Task: estimate the DFT-PBEsol result for MgCuZn4O6 (#156) (same cell size and shape as MgCdZn4O6).
Answer: maximum atom-resolved spin moment 0.074 μB

Task: estimate the PBE+D3(BJ) result for VSnS4 (#164) (-1% [1-100] uniaxial strain).
Answer: maximum atom-resolved spin moment 1.105 μB, ΔE vs. the undeformed cell 0.743 meV per atom and tension-positive uniaxial stress -1.211 GPa

Q: What does DFT-PBEsol give for orthorhombic yttrium orthochromite ((100) biaxial strain, ε = -2%) (remark: not the ground state)?
A: The maximum atom-resolved spin moment is 2.970 μB.
Experimentally, YCrO3 (Pnma) has an ordered moment of 2.45 μB (for Cr, at 12 K, by neutron diffraction, on a powder).

Q: What does DFT-PBEsol give for karelianite (vanadium trioxide) (-1.2% [0001] uniaxial strain)?
A: The maximum atom-resolved spin moment is 0.796 μB, the ΔE vs. the undeformed cell is 1.179 meV per atom and the tension-positive uniaxial stress is -3.197 GPa.
Measurements on unstrained V2O3 (R-3c) find an ordered moment of 1.2 μB (for V).

Q: What does DFT-r2SCAN give for VNbAs2Cl2 (#10) ((010) biaxial strain, ε = +1%)?
A: The maximum atom-resolved spin moment is 1.903 μB.

Q: What does DFT-r2SCAN give for DyNbO4 (dysprosium orthoniobate) (#141)?
A: The maximum atom-resolved spin moment is 4.854 μB.

Task: estimate the DFT-r2SCAN result for Sr7FeIr2O12 (#155).
Answer: maximum atom-resolved spin moment 3.970 μB

Task: estimate the DFT-PBEsol result for LiVF3 (#148) ((0001) biaxial strain, ε = -1%).
Answer: maximum atom-resolved spin moment 2.235 μB, ΔE vs. the undeformed cell 0.893 meV per atom and mean in-plane stress (negative in compression) -0.856 GPa

Task: estimate the DFT-PBE result for VMn5P4 (#36).
Answer: maximum atom-resolved spin moment 2.510 μB

Q: What does DFT (LDA) give for Ni4TiSiO8 (F-43m)?
A: The maximum atom-resolved spin moment is 1.498 μB.

Q: What does DFT-PBE give for Fe3NiSi (P213)?
A: The maximum atom-resolved spin moment is 2.290 μB.

Task: estimate the DFT-PBE result for CoNiTi2O6 (#146).
Answer: maximum atom-resolved spin moment 2.538 μB